{"compound": "Li3Sr2TaN4", "space_group": "Pnnm, #58", "method": "r²SCAN", "electronic permittivity": 5.04, "ionic permittivity": 10.9, "refractive index": 2.24, "birefringence": 0.053, "reflectance below the gap": 0.147, "electronic polarisability [Å³ per formula unit]": 18.6}
{"compound": "CdZnO2", "space_group": "P-4m2, #115", "method": "r²SCAN", "electronic permittivity": 6.34, "ionic permittivity": 5.36, "refractive index": 2.52, "birefringence": 0.066, "reflectance below the gap": 0.186, "electronic polarisability [Å³ per formula unit]": 8.47}
{"compound": "PtS2", "space_group": "R-3m, #166", "method": "r2SCAN and r2SCAN+rVV10", "electronic permittivity": 9.45, "ionic permittivity": 0.78, "refractive index": 3.07, "birefringence": 1.464, "reflectance below the gap": 0.259, "electronic polarisability [Å³ per formula unit]": 11.7}
{"compound": "rhombohedral LaGaO3", "space_group": "R-3c, #167", "method": "r²SCAN", "electronic permittivity": 4.65, "ionic permittivity": 26.1, "refractive index": 2.16, "birefringence": 0.052, "reflectance below the gap": 0.134, "electronic polarisability [Å³ per formula unit]": 7.72}
{"compound": "AgBiTeSe", "space_group": "P6_3mc, #186", "method": "r2SCAN and r2SCAN+rVV10", "electronic permittivity": 16.9, "ionic permittivity": 36.8, "refractive index": 4.11, "birefringence": 1.139, "reflectance below the gap": 0.370, "electronic polarisability [Å³ per formula unit]": 24.0}
{"compound": "Cd2SeS", "space_group": "P3m1, #156", "measured": "Cd2SeS (alloy, P63mc): refractive index = 2.35 (film, transmission)", "method": "HSE", "electronic permittivity": 5.53, "refractive index": 2.35, "birefringence": 0.014, "reflectance below the gap": 0.163, "electronic polarisability [Å³ per formula unit]": 15.3}
{"compound": "MgZnSnSe4", "space_group": "I-4", "method": "r2SCAN and r2SCAN+rVV10", "electronic permittivity": 6.24, "ionic permittivity": 2.94, "refractive index": 2.50, "birefringence": 0.096, "reflectance below the gap": 0.183, "electronic polarisability [Å³ per formula unit]": 28.0}
{"compound": "O3-type NaVS2", "method": "HSE", "electronic permittivity": 6.47, "refractive index": 2.54, "birefringence": 0.639, "reflectance below the gap": 0.190, "electronic polarisability [Å³ per formula unit]": 11.2}
{"compound": "NaFe(SeO4)2", "space_group": "C2/m, #12", "method": "r2SCAN+U and HSE06", "electronic permittivity": 3.09, "ionic permittivity": 6.07, "refractive index": 1.76, "birefringence": 0.123, "reflectance below the gap": 0.075, "electronic polarisability [Å³ per formula unit]": 15.7}
{"compound": "Sc2GeO5", "space_group": "C2/c, #15", "method": "HSE", "electronic permittivity": 3.44, "refractive index": 1.85, "birefringence": 0.018, "reflectance below the gap": 0.090, "electronic polarisability [Å³ per formula unit]": 10.9}
{"compound": "SrI2", "space_group": "Pnma", "measured": "SrI2 (Pbca): refractive index = 2.05 (at 435 nm, Eu-doped scintillator, at emission maximum)", "method": "HSE", "electronic permittivity": 3.54, "refractive index": 1.88, "birefringence": 0.030, "reflectance below the gap": 0.094, "electronic polarisability [Å³ per formula unit]": 13.9}
{"compound": "BaS2", "space_group": "Immm, #71", "method": "r2SCAN and r2SCAN+rVV10", "electronic permittivity": 4.40, "ionic permittivity": 5.13, "refractive index": 2.10, "birefringence": 0.283, "reflectance below the gap": 0.126, "electronic polarisability [Å³ per formula unit]": 11.4}
{"compound": "ZnMn2GeO6", "space_group": "R3, #146", "method": "r2SCAN+U and HSE06", "electronic permittivity": 5.74, "ionic permittivity": 9.82, "refractive index": 2.39, "birefringence": 0.129, "reflectance below the gap": 0.169, "electronic polarisability [Å³ per formula unit]": 14.8}
{"compound": "Cs2LiCr(CN)6", "space_group": "Fm-3m, #225", "method": "HSE", "electronic permittivity": 2.46, "refractive index": 1.57, "birefringence": 0.000, "reflectance below the gap": 0.049, "electronic polarisability [Å³ per formula unit]": 24.4}
{"compound": "Pd2AuF6", "space_group": "C2/m, #12", "method": "HSE", "electronic permittivity": 3.46, "refractive index": 1.86, "birefringence": 0.382, "reflectance below the gap": 0.090, "electronic polarisability [Å³ per formula unit]": 14.8}
{"compound": "LaVO3", "space_group": "Imma, #74", "method": "r2SCAN+U and HSE06", "remark": "has imaginary modes", "electronic permittivity": 5.15, "refractive index": 2.27, "birefringence": 0.148, "reflectance below the gap": 0.151, "electronic polarisability [Å³ per formula unit]": 8.39, "highest polar longitudinal frequency [cm-1]": 734}
{"compound": "Ba2CrO4", "space_group": "P2_1/c, #14", "method": "r2SCAN+U and HSE06", "electronic permittivity": 3.74, "ionic permittivity": 16.5, "refractive index": 1.93, "birefringence": 0.078, "reflectance below the gap": 0.101, "electronic polarisability [Å³ per formula unit]": 13.6}
{"compound": "K5La4Si4O16F", "space_group": "I-4, #82", "method": "r²SCAN", "electronic permittivity": 3.11, "ionic permittivity": 9.06, "refractive index": 1.76, "birefringence": 0.003, "reflectance below the gap": 0.076, "electronic polarisability [Å³ per formula unit]": 42.7}
{"compound": "K2Mo2O5(C2O4)2·2H2O", "space_group": "P2_1/c, #14", "method": "HSE", "electronic permittivity": 2.69, "refractive index": 1.64, "birefringence": 0.205, "reflectance below the gap": 0.059, "electronic polarisability [Å³ per formula unit]": 29.0}
{"compound": "Ba2ZnMoN4", "space_group": "Pmmn", "method": "r²SCAN", "electronic permittivity": 5.98, "ionic permittivity": 10.2, "refractive index": 2.44, "birefringence": 0.226, "reflectance below the gap": 0.176, "electronic polarisability [Å³ per formula unit]": 20.7}
{"compound": "CdZnSi2P4", "space_group": "I-4, #82", "method": "r²SCAN", "electronic permittivity": 9.63, "ionic permittivity": 2.13, "refractive index": 3.10, "birefringence": 0.006, "reflectance below the gap": 0.263, "electronic polarisability [Å³ per formula unit]": 28.4}
{"compound": "SrLa2Ta2N6", "space_group": "I4/mmm, #139", "method": "r²SCAN", "electronic permittivity": 9.14, "ionic permittivity": 55.1, "refractive index": 3.02, "birefringence": 0.527, "reflectance below the gap": 0.253, "electronic polarisability [Å³ per formula unit]": 29.6}
{"compound": "Ba2MnPtO6", "space_group": "P-3m1", "method": "HSE", "electronic permittivity": 4.57, "refractive index": 2.14, "birefringence": 0.533, "reflectance below the gap": 0.131, "electronic polarisability [Å³ per formula unit]": 18.8}
{"compound": "TeSe2", "space_group": "P2_1, #4", "method": "HSE", "electronic permittivity": 10.1, "refractive index": 3.17, "birefringence": 0.965, "reflectance below the gap": 0.271, "electronic polarisability [Å³ per formula unit]": 16.8}